Simulation summary

γ′-trinickel aluminide (Pm-3m)
functional: PBEsol+DMFT
largest lasting magnetic moment of any d shell in the paramagnetic regime: 0.151 μ_B
maximum short-time (τ = 0) d-shell moment: 0.999 μ_B
m*/m_band: 1.663

tetragonal CdCu2S4Ti (I-42m)
functional: PBEsol
stiffness matrix element C33: 100.2 GPa
stiffness matrix element C44: 20.72 GPa
isotropic Poisson ratio (VRH): 0.397
isotropic aggregate V_P: 4.930 km s⁻¹
v_t (polycrystal): 2.041 km s⁻¹
Debye temperature from elastic wave velocities: 255.5 K

cubic GaGePtRu (F-43m)
functional: HSE12s
density of states within about 0.2 eV of the Fermi energy: 0.846 states/eV per atom
average v_F: 3.484 10⁵ m/s

rhombohedral Ba2BiO6Sc (R-3)
functional: HSE06
remark: doubtful
min. optical phonon freq. at Γ (imag. as negative): 27.89 cm⁻¹

monoclinic H8PdPtSr2 (C2/m)
functional: DD-RSH-CAM
calculated energy band gap: 2.98 eV

HfMoSn2S8 (C2/m)
functional: MACE-MPA-0 (machine-learned potential)
formation energy per atom: -0.69 eV per atom

tetragonal NiPtSb2Sc2 (P-4m2)
functional: PBEsol
cell volume per atom: 19.7 A^3/atom

monoclinic O4SiSn (P2/c)
functional: rigid-ion Morse (force field)
arithmetic mean of the Voigt and Reuss shear moduli: 76.61 GPa
E_Hill: 190.4 GPa
isotropic Poisson ratio (VRH): 0.242
isotropic aggregate V_P: 6.317 km s⁻¹
v_t (polycrystal): 3.683 km s⁻¹
Debye temperature from elastic wave velocities: 558.5 K

triclinic Hg4Mg2S3Se3 (P1)
functional: PBEsol
isotropic aggregate V_P: 3.419 km s⁻¹
v_t (polycrystal): 1.541 km s⁻¹
Debye temperature from elastic wave velocities: 174.6 K

tetragonal AgGaGeSe4 (I-4)
functional: HSE06
remark: without LO-TO splitting
highest phonon wavenumber at q = 0 (without LO–TO splitting): 281 cm⁻¹

orthorhombic PdSnY2 (Amm2)
functional: OFR2
cell volume per atom: 24.5 A^3/atom

rhombohedral aluminium oxide (R3m), -1.2% biaxial strain in the (10-10) plane
functional: HSE06
lattice constant c: 17.11 Å
crystal density: 3.812 g/cm^3
average nearest-neighbor distance: 1.850 Å
shortest O–neighbor distance in the first coordination shell: 1.731 Å
first-shell O bond distance (max.): 2.005 Å
(10-10) out-of-plane strain: 1.042 %
experiment: unstrained Al2O3 (phase not stated): density 4 g/cm³ (fibre)

cubic LiPbRuTa (F-43m)
functional: WC
directionally averaged hole effective mass (harmonic mean): 0.619 m_0

ZrRuTe (F-43m)
functional: PBEsol
min. optical phonon freq. at Γ (imag. as negative): 183.7 cm⁻¹

tetragonal O4SnZr (I-4m2), +2.4% biaxial strain in the (001) plane, other dimensions held
functional: r2SCAN
average nearest-neighbor distance: 2.104 Å
shortest Zr–neighbor distance in the first coordination shell: 2.114 Å
first-shell Zr bond distance (max.): 2.171 Å

tetragonal AgCsH3 (I4/mmm)
functional: WC
calculated E_g^dir: 1.573 eV

K5AuSb2 (R-3m)
functional: PBEsol
remark: doubtful
ε_∞ (isotropic average): 7.016
n_∞ (orientational average): 2.649

rhombohedral Hf3N3Ta (R3m), on the lattice of Hf3ZrN3
functional: optB86b-vdW
density of states within about 0.2 eV of the Fermi energy: 0.458 states/eV per atom

cubic MoTa2V (Fm-3m)
functional: r2SCAN
cell volume per atom: 16.2 A^3/atom

Sr2Mg2HfScPt4 (C222)
functional: r2SCAN
cell volume per atom: 22.4 A^3/atom

orthorhombic Cd3Te4Zn (Amm2), +3% uniaxial strain along [100], other dimensions held
functional: HSE06
remark: without LO-TO splitting
highest phonon wavenumber at q = 0 (without LO–TO splitting): 155 cm⁻¹

hexagonal N2NbY (P63/mmc), +4.5% biaxial strain in the (0001) plane, other dimensions held
functional: HISS
calculated E_g^dir: 1.097 eV
E_strain: 89.14 meV per atom
average in-plane stress (tensile positive): 24.25 GPa

trigonal CoCu2In2 (P3m1)
functional: PBEsol
crystal density: 8.697 g/cm^3
average nearest-neighbor distance: 2.514 Å
a-axis lattice constant: 4.137 Å
lattice constant c: 5.353 Å
average distance from the Cu site to its first coordination shell: 2.652 Å

monoclinic O8P2SrTi (C2/m)
functional: r2SCAN
cell volume per atom: 12.9 A^3/atom
experiment: O8P2SrTi (C2/c): volume 12.90 Å³/atom (293 K, diffraction)